Simulation summary

ordered SnS0.25Se0.25Te1.5 (P3m1); rev-vdW-DF2; density of states within about 0.4 eV of the Fermi level 0.567 states/eV per atom
ZnNi2O4 (Imma), -2.25% uniaxial strain along [100], other dimensions held; PBE; net moment 0.13 μB per atom
GeSc2SeTe3 (Imm2), at 1.5 GPa; r2SCAN; calculated band gap 0.38 eV
HfZrO4 (I41/a), +1.5% uniaxial strain along [001], other dimensions held; PBE (remark: doubtful); hole mass (harmonic mean over directions) 1.327 m_e
ReMo3S4Se4 (P3m1); r2SCAN; net moment 0.06 μB per atom
Al2InAs2P (P3m1); TPSS; calculated band gap 1.06 eV
HfMoS4, sheet; BLYP; density of states within about 0.2 eV of the Fermi level 0.551 states/eV per atom
gamma-CuBr (F-43m); MACE-MPA-0 (machine-learned potential); volume 23.7 Å³ per atom [measured: volume = 23.03 Å³/atom (diffraction)]
MnCu4 (R-3m), at 4.5 GPa; MACE-MPA-0 (machine-learned potential); volume 11.9 Å³ per atom
GaInSc4N6 (C2/m), -4.5% biaxial strain in the (001) plane; PBE (remark: doubtful); hole mass (harmonic mean over directions) 0.397 m_e
ScInO3 (P63/mmc); r²SCAN+rVV10; mean electron mass 0.31 electron masses
SiMo4Ge7 (Pm); PBEsol; density of states within about 0.4 eV of the Fermi level 0.140 states/eV per atom
HfTi2CN2 (Imm2), +0.5% uniaxial strain along [100]; PBEsol; lattice constant a 3.095 Å; lattice constant b 4.333 Å; lattice constant c 9.230 Å; density 8.431 g/cm³; mean distance to the nearest neighbour 2.137 Å; shortest distance from Hf to its first shell of neighbours 2.166 Å
ordered InP0.5As0.5 (P3m1), -0.5% uniaxial strain along [0001]; PBEsol (remark: without LO-TO splitting); top optical phonon 303 cm⁻¹
hcp elemental magnesium (P63/mmc), -3.6% biaxial strain in the (11-20) plane; MEAM (force field); lowest optical phonon at the zone centre (negative if imaginary) 138.9 cm⁻¹
AlInScN3 (P-3m1), P-3m1 order with 17% unlike pairs; PBEsol; energy of formation -0.98 eV per atom
ThCN (C2/m), +2% biaxial strain in the (100) plane; r2SCAN; static permittivity 20.4
NiYC2 (Amm2); PBEsol; calculated band gap 0.00 eV
RuNi2Co2 (R-3m); PET-OMat-S (machine-learned potential) (remark: not the ground state); shear modulus (Hill average) 105.7 GPa; Young's modulus (Hill average) 268.0 GPa; elastic constant C11 371.9 GPa; elastic constant C12 134.6 GPa; elastic constant C13 89.28 GPa; elastic constant C33 362.9 GPa
ordered CrCl1.5I1.5 (Amm2); HSE03; calculated band gap 1.67 eV
germanium(IV) selenide (P-3m1); LDA (remark: without LO-TO splitting); top optical phonon 274 cm⁻¹
Zr2AlLiO6 (P4/mmm); rigid-ion Morse (force field); volume 13.5 Å³ per atom
cubic SrSnO3 (Pm-3m); HSE06@PBE; calculated band gap 2.67 eV [measured: SrSnO3 (Pnma): band gap = 4.0 eV (approximate value)]
Sn2InPd (P-3m1), +2.4% biaxial strain in the (10-10) plane; TPSS; density of states within about 0.2 eV of the Fermi level 0.404 states/eV per atom; mean Fermi velocity 7.763 10⁵ m/s; energy relative to the unstrained cell 5.427 meV/atom; mean in-plane stress, positive in tension 1.876 GPa
B8 FeO (P63/mmc); PBE; lattice constant a 2.850 Å; lattice constant c 5.477 Å; density 6.193 g/cm³; mean distance to the nearest neighbour 2.141 Å [measured: FeO (wüstite, Fm-3m): density = 5.7 g/cm³]
Na2Sn2O5 (P4/mmm); SevenNet-l3i5 (machine-learned potential); energy of formation -1.49 eV per atom
β-tridymite SiO2 (P63/mmc); PBEsol; energy of formation -2.87 eV per atom [measured: SiO2 (quartz, P3121): formation enthalpy = -914.4 kJ/mol (298 K)]
In3Ga3Se4Te2, sheet; HSE06@PBE; calculated band gap 2.00 eV
GeSi2O6 (C222); PET-OMat-S (machine-learned potential); volume 14.9 Å³ per atom
Pb2TiRuO6 (P4/mmm); MACE-MPA-0 (machine-learned potential); volume 12.7 Å³ per atom
MoZrN2 (P-6m2); PBEsol; density of states within about 0.2 eV of the Fermi level 0.273 states/eV per atom; mean Fermi velocity 2.389 10⁵ m/s
Zn2GaAl3O8 (R-3m); MACE-MPA-0 (machine-learned potential) (remark: without LO-TO splitting); top optical phonon 699 cm⁻¹